First-principles data

- Hf2WSiO8 (space group R3m): DFT-HSE06 (remark: doubtful: a missing or small moment may come from starting with too little spin, or none) calculated VBM–CBM gap 0.00 eV
- SnO (tin(II) oxide), 2D sheet, +6% equibiaxial in-plane strain: DFT-r2SCAN calculated VBM–CBM gap 2.61 eV
- rock-salt lithium iodide, 2 GPa: DFT (LDA) calculated VBM–CBM gap 4.28 eV [measured: LiI (Fm-3m) at ambient pressure: optical gap 5.94 eV (lowest exciton peak)]
- Cd2 Mg1 Se1 Te2 (space group P3m1, #156): DFT-HSE06 calculated VBM–CBM gap 1.35 eV
- Bi1 Ge1 Sc1 Te4 (space group I4̄m2, #119), uniaxial strain ∥ [001]: +2%: DFT-PBEsol calculated VBM–CBM gap 0.00 eV
- ordered Ga₀.₅Al₀.₅N (space group P3m1, #156), shear strain of +6.75% between the [112̄0] and [11̄00] directions: PBE0@PBE calculated VBM–CBM gap 4.78 eV
- Cd2 Mg1 S4 Zn1 (space group P3m1, #156): GW (G0W0@PBE) calculated VBM–CBM gap 2.65 eV
- Co2 Si2 Ta1 Ti1 (space group Pmn2₁, #31): DFT (LDA) calculated VBM–CBM gap 0.00 eV
- Hf1 N5 Ti2 V2 (space group R3̄m, #166), uniaxial strain ∥ [0001]: -1.6%: DFT-r2SCAN calculated VBM–CBM gap 0.00 eV
- rutile-type magnesium dihydride: GW (G0W0@PBE) calculated VBM–CBM gap 5.66 eV
- rock-salt argentous fluoride: DFT-r2SCAN (remark: doubtful: so small a gap may close between the k-points) calculated VBM–CBM gap 0.06 eV [measured: band gap 2.8 eV (rocksalt, indirect)]
- Au1 Cu1 In2 O4 (space group C2/m, #12), uniaxial strain ∥ [100]: -0.8%: DFT-PBEsol calculated VBM–CBM gap 0.21 eV
- As1 N1 O2 Sr1 (space group P4/mmm, #123): DFT-PBE calculated VBM–CBM gap 0.00 eV
- B2 rubidium chloride, (110) biaxial strain, ε∥ = +2.4%, ε⊥ = 0: RPBE calculated VBM–CBM gap 4.42 eV [measured: unstrained RbCl (Fm-3m): band gap 8.3 eV]
- Al3 As2 In1 P2 (space group P3m1, #156), same cell size and shape as GaAl₃P₂As₂: GW (G0W0@PBEsol) calculated VBM–CBM gap 1.36 eV
- Ag1 Al1 O8 Pt3 (space group R3m, #160), -1% biaxial strain parallel to (0001): DFT-PBE calculated VBM–CBM gap 1.04 eV
- L12 ScGa₃: vdW-DF-cx calculated VBM–CBM gap 0.00 eV [measured: band gap 0 eV (a metal, no gap)]
- Al3 Cu1 (space group P4/mmm, #123): DFT-r2SCAN calculated VBM–CBM gap 0.00 eV
- ZB gallium monoarsenide, shear strain of +4.5% between the [110] and [001] directions: PBE0@PBE calculated VBM–CBM gap 1.48 eV [measured: unstrained GaAs (cubic, F-43m): band gap 1.4 eV (298 K)]
- MgSiO₃ (magnesium metasilicate) (space group R32, #155), uniaxial strain ∥ [11̄00]: -1.2%: PBEsol+D3 calculated VBM–CBM gap 4.73 eV [measured: unstrained MgSiO3 (enstatite, Pbca): band gap 8.8 eV (300 K, normal-incidence specular reflectance)]
- SnSiC2 (space group P63mc): DFT-PBE calculated VBM–CBM gap 1.60 eV
- ordered WS₁.₅Se₀.₅ (space group P3m1, #156), 1.5 GPa: GFN1-xTB (tight binding) calculated VBM–CBM gap 1.54 eV
- C1 Ga2 S1 (space group R3m, #160), uniaxial strain ∥ [0001]: -1%: HSE06@PBE calculated VBM–CBM gap 1.73 eV
- hP12-tungsten diboride (space group P6₃/mmc, #194), -0.8% biaxial strain parallel to (101̄0): rev-vdW-DF2 calculated VBM–CBM gap 0.00 eV [measured: unstrained WB2 (P63/mmc): band gap 0 eV (metallic, no gap)]